crystal & space group & case & method & remark & calculated E$_{gap}$ [eV] & measured \\
\hline
Hf$_2$Ni$_4$ZnIn & P-3m1 & (10-10) surface, film thickness 7.2 Å & GGA-PBEsol & - & 0.00 & - \\
Ga$_6$PAs$_5$ & Cm & (010) surface, film thickness 17.9 Å & r²SCAN & - & 1.18 & - \\
Ag$_3$In$_2$Sn$_2$ & C2/m & (001) surface, film thickness 9.6 Å & GGA-PBEsol & - & 0.00 & - \\
Mg$_4$AuZn$_3$ & R-3m & (10-10) surface, film thickness 6.6 Å & HSE03 & - & 0.00 & - \\
VSn2 & P6422 & - & PBEsol+DMFT & - & 0.00 & - \\
Sr$_2$ScAg$_4$Ge$_3$ & P-4m2 & - & HISS & - & 0.00 & - \\
BaRhPdSb$_2$ & - & (100)-cut slab, film thickness ~9 Å, plane indexed on the ordered lattice, Ir replacing the outermost Rh atoms & HSE & - & 0.00 & - \\
La$_3$Pd & Pnma & (100) surface, film thickness 10.8 Å & HSE & - & 0.00 & - \\
Rb8SeSTe2 & P2/m & - & DD-RSH-CAM & - & 3.57 & - \\
TaRbCs$_{2}$S$_{2}$Se$_{2}$ & Fmm2 & - & DFT-LDA & - & 2.36 & - \\
TiMo$_2$ & I4/mmm & (110) surface, film thickness 6.6 Å & MVS & - & 0.00 & - \\
YZnAsO & R-3m & (11-20) surface, film thickness 9.8 Å & GGA-PBEsol & - & 0.99 & bulk YZnAsO (P4/nmm): band gap = 1.9 eV (optical) \\
In$_2$BPAs$_2$ & Imm2 & - & HSE & doubtful & 0.31 & - \\
V4SnC2Se & P-6m2 & (11-20) surface, 7.7 Å film & HISS & - & 0.00 & - \\
Zr$_2$TaGe$_2$ & P4/mbm & (100) surface, film thickness 3.5 Å & HSE & - & 0.00 & - \\
Mg$_5$ZnO$_6$ & P-4m2 & - & HSEsol & - & 3.91 & - \\
Ag4CuIn3 & P3m1 & (11-20) surface, 7.7 Å film & HSE & - & 0.00 & - \\
scandium(I) chloride & R-3m & atomically thin sheet, layer count 3 & r2SCAN+rVV10 & - & 0.00 & - \\
MnAu$_2$Ga & Fm-3m & (110) surface, film thickness 8.9 Å & WC & - & 0.00 & - \\
YMoN$_3$ & C2/c & (001) surface, film thickness 5.8 Å & HSE & - & 2.47 & - \\
Hf$_2$TiAl$_3$ & P6$_3$/mmc & (10-10) surface, film thickness 9.2 Å & HSE & - & 0.00 & - \\
potassium manganese trichloride & P4/mbm & (100) surface, film thickness 3.4 Å & HSE03 & not the ground state & 3.44 & - \\
BaSn$_2$Te$_3$ & C2/c & - & TPSS & - & 1.06 & - \\
SnGe$_2$SiS$_8$ & P-4 & - & SCAN+rVV10 & - & 2.70 & - \\
MnBiO$_4$ & - & (110)-cut slab, film thickness ~8 Å, plane indexed on the ordered lattice, S replacing the outermost O atoms & HSE03 & - & 0.00 & - \\
Hf$_6$CoPd$_2$ & Amm2 & (010) surface, film thickness 6.9 Å & r²SCAN & - & 0.00 & - \\
RbInBr$_2$ & C2/c & - & GW (G₀W₀@PBE) & - & 3.52 & - \\
KCaBrI$_2$ & P2$_1$/m & (010) surface, film thickness 9.2 Å & HSE & - & 4.77 & - \\
URuB4 & Cmmm & (010) surface, 9.3 Å film & LDA+SOC & - & 0.00 & - \\
BaCaO2 & Pnma & (010) surface, 7.3 Å film & GGA-PBEsol & - & 1.66 & - \\
HfNbIn & I4mm & (110) surface, 22.6 Å film & r²SCAN & - & 0.00 & - \\
VRhSb & F-43m & (110) surface, film thickness 4.2 Å & HSE & - & 0.00 & - \\